{"compound": "CdSn5Se6", "space_group": "C2/m, #12", "method": "DFT (PBEsol)", "volume [Å³ per atom]": 25.8}
{"compound": "Ba3SiO5", "space_group": "I4/mcm, #140", "system": "substitutional Sr impurity at the Ba site (SrBa) (8-fold site), 1 in 12", "method": "DFT (PBEsol)", "substitution energy [eV]": -0.17}
{"compound": "La2FeZnO6", "space_group": "R-3, #148", "system": "neutral Fe on the La site (FeLa), 40-atom cell", "method": "N12-SX", "remark": "doubtful: the run may have ended in a false, metastable or unconverged electronic or spin state", "net spin moment of the cell [μB]": 13, "largest spin moment on one atom [μB]": 4.062}
{"compound": "TiAu4", "space_group": "I4/m, #87", "system": "substitutional Hf impurity at the Au site (HfAu), 4.17% Hf", "method": "DFT (r2SCAN)", "lattice constant a [Å]": 6.531, "lattice constant c [Å]": 4.018, "mean distance from the doped site to its 12 nearest neighbours [Å]": 2.903, "change in volume per atom [%]": 1.089}
{"compound": "Ta2Ru5Al3", "space_group": "P-1", "system": "Hg substituting for Al (site 1 of 2), 1 in 9", "method": "DFT (r2SCAN)", "density of states within about 0.4 eV of the Fermi level [states/eV per atom]": 0.402}
{"compound": "Hf5GaSb3", "space_group": "P63/mcm", "system": "Pb substituting for Sb, 1 in 12", "method": "HSEsol", "density of states within about 0.4 eV of the Fermi level [states/eV per atom]": 0.314}
{"compound": "LiH3NI", "space_group": "P21, #4", "system": "neutral vacancy on the H sublattice (VH) (site 3 of 3), 24-atom cell", "method": "r2SCAN+D3(BJ)-ATM", "net spin moment of the cell [μB]": 1}
{"compound": "ScF3", "space_group": "R-3c, #167", "system": "neutral H interstitial defect (H_i), 32-atom cell, Sc-rich", "method": "DFT (PBEsol)", "formation energy [eV]": 2.31}
{"compound": "Nb5In(101) surface", "space_group": "P4/mmm, #123", "system": "9.6 Å film", "method": "r2SCAN+SOC", "work function [eV]": 3.56}
{"compound": "NaCaP(110) surface", "space_group": "F-43m, #216", "system": "4.7 Å film", "method": "hybrid DFT (HSE06)", "calculated band gap [eV]": 1.80}
{"compound": "Sr2NbO4", "space_group": "I4/mmm", "system": "(100) surface, 4.0 Å film", "method": "HSEsol", "density of states within about 0.2 eV of the Fermi level [states/eV per atom]": 0.384}
{"compound": "B2 IrAl", "system": "substitutional Zn impurity at the Ir site (ZnIr), 1 in 16", "method": "MS0", "remark": "doubtful: it includes the strain energy of another functional's geometry", "substitution energy [eV]": 1.95}
{"compound": "Pd7Cu", "space_group": "Fm-3m", "method": "TM", "remark": "doubtful", "density of states within about 0.4 eV of the Fermi level [states/eV per atom]": 1.400}
{"compound": "TiTaCo2", "space_group": "P4/mmm", "system": "(110) surface, 8.0 Å film", "method": "MS0", "work function [eV]": 4.32}
{"compound": "Co4Ni3", "space_group": "P63/m, #176", "system": "neutral vacancy on the Ni sublattice (VNi), 28-atom cell", "method": "DFT (PBEsol)", "density of states within about 0.4 eV of the Fermi level [states/eV per atom]": 1.057, "spin polarisation near the Fermi level [%]": -62.18, "largest spin moment on one atom [μB]": 1.728}
{"compound": "ScCu2Zn10", "space_group": "P-1, #2", "system": "neutral vacancy on the Zn sublattice (VZn) (12-fold site), 26-atom cell, from the pure elements", "method": "DFT (PBEsol)", "formation energy [eV]": 1.16}
{"compound": "delafossite CuGaO2", "space_group": "R-3m, #166", "method": "mBEEF", "median energy of the optical transitions [eV]": 5.918}
{"compound": "ZrPt2Se5Te", "space_group": "Cm, #8", "method": "HSE06+D3", "lattice constant a [Å]": 6.339, "lattice constant b [Å]": 11.04, "lattice constant c [Å]": 6.554, "density [g/cm³]": 7.630, "mean distance to the nearest neighbour [Å]": 2.529, "β of the conventional cell [°]": 107.6}
{"compound": "Ba4Ti3O10", "space_group": "Fmm2", "system": "H substituting for O (site 2 of 4), 1 in 20", "method": "hybrid DFT (HSE06)", "remark": "doubtful", "calculated widest gap near the Fermi level [eV]": 2.657, "net spin moment of the cell [μB]": 0.500, "largest spin moment on one atom [μB]": 0.106}
{"compound": "YAuGe", "space_group": "Cmcm, #63", "method": "hybrid DFT (HSE06)", "calculated band gap [eV]": 0.00, "expt.": "YAuGe (P63mc): band gap = 0 eV (a metal, no gap)"}
{"compound": "GaP", "system": "substitutional As impurity at the Ga site (AsGa), 1 in 16", "method": "DD-r2SCANH", "calculated widest gap near the Fermi level [eV]": 1.076, "calculated gap between filled and empty levels [eV]": 1.076, "expt.": "undoped GaP (zinc blende, F-43m): band gap = 2.26 eV (indirect)"}
{"compound": "InGa4As4Sb(010) surface", "space_group": "Imm2, #44", "system": "8.3 Å film", "method": "hybrid DFT (HSE06)", "ionization energy [eV]": 5.03}
{"compound": "LaTeO4F", "space_group": "C2/m, #12", "method": "hybrid DFT (HSE06)", "calculated band gap [eV]": 5.14}
{"compound": "Mg2ScAu4Al", "space_group": "R-3m, #166", "system": "neutral Au on the Al site (AuAl), 32-atom cell", "method": "HISS", "density of states within about 0.4 eV of the Fermi level [states/eV per atom]": 0.320}